Calculated properties

formula	symmetry	system	method	remark	result	experiment
ZrSe2	P-3m1	-	PBE+D3(BJ)	-	K$_{0}$ 35 GPa	-
monoclinic Ir$_{2}$CoO$_{6}$	C2/c, monoclinic	-	PBE+U	-	maximum atom-resolved spin moment 2.660 μ_B	-
monoclinic NaMnO$_{2}$	-	-	HSE06 hybrid DFT	not the ground state	theoretical band gap 3.54 eV	-
cubic Sn	Pm$\bar{3}$m, cubic	-	AM05+SOC	-	DOS within ~0.4 eV of E$_{F}$ 0.552 states/eV per atom	-
monoclinic Ag$_{3}$Co$_{3}$Sn$_{2}$	Pm, monoclinic	-	DFT (PBEsol)	-	formation energy from the elements 0.21 eV per atom	-
alpha-cristobalite GeO$_{2}$	P4$_{1}$2$_{1}$2, tetragonal	-	SCAN	-	CBM effective mass 0.44 m0	-
h-BN	P63/mmc	at 1 GPa	GW (G0W0@PBE)	-	theoretical E$_{g}$ (direct) 4.974 eV	BN (hexagonal (layered), P63/mmc): smallest direct gap = 6.42 eV (film, 300 K, photocurrent excitation spectroscopy)
orthorhombic Ru$_{3}$IrO$_{8}$	Cmmm, orthorhombic	+2% biaxial strain in the (010) plane	LAK	-	DOS within ~0.4 eV of E$_{F}$ 0.497 states/eV per atom; E$_{strain}$ 16.45 meV per atom; average in-plane stress (tensile positive) 11.96 GPa	-
cubic Co$_{3}$NiFe$_{4}$	Im$\bar{3}$m, cubic	-4.5% uniaxial strain along [001], other dimensions held	DFT (PBE)	-	mean nearest-neighbour distance 2.428 Å; minimum first-shell coordination distance d$_{min}$ of Co 2.428 Å; longest Co–X distance (X = first-shell neighbor) 2.428 Å	-
tetragonal YInN$_{2}$	P4/mmm, tetragonal	at 3 GPa	PET-OMAD-S (machine-learned potential)	-	K$_{0}$ 174 GPa	-
wurtzite AlN	P6$_{3}$mc, hexagonal	+0.5% biaxial strain in the (10-10) plane	DFT (PBE)	-	static relative permittivity 8.8	unstrained AlN (wurtzite, P63mc): static permittivity = 8.8
tetragonal Ca$_{2}$HfMnBi$_{4}$	P$\bar{4}$m2, tetragonal	-	DFT (PBEsol)	-	magnetization M 0.36 μB/atom	-